Calculated properties

## tetragonal MnCuAs
DFT-PBE results
highest magnetic moment on any atom: 3.27 μ_B
volume magnetization μ0M: 0.00 T
spin polarization ratio at the Fermi energy (absolute value): 0.0 %
energy by which FM order is favored over the best competing order: -179 meV per magnetic atom
lab value: MnCuAs (tetragonal Cu2Sb type, P4/nmm): ordered moment 3.6 μB (film, for Mn, 300 K, neutron diffraction)

## GdAl4C4 (space group P-3m1)
DFT (r2SCAN) results
highest magnetic moment on any atom: 6.90 μ_B
volume magnetization μ0M: 0.65 T
spin polarization ratio at the Fermi energy (absolute value): 32 %
energy by which FM order is favored over the best competing order: 10 meV per magnetic atom

## NiMnTc2O6 (space group R3)
r2SCAN+U results
highest magnetic moment on any atom: 4.04 μ_B
volume magnetization μ0M: 0.11 T
energy by which FM order is favored over the best competing order: -169 meV per magnetic atom

## Rb2MnPdF6 (space group P4/mmm)
r2SCAN+U results
highest magnetic moment on any atom: 4.17 μ_B
volume magnetization μ0M: 0.00 T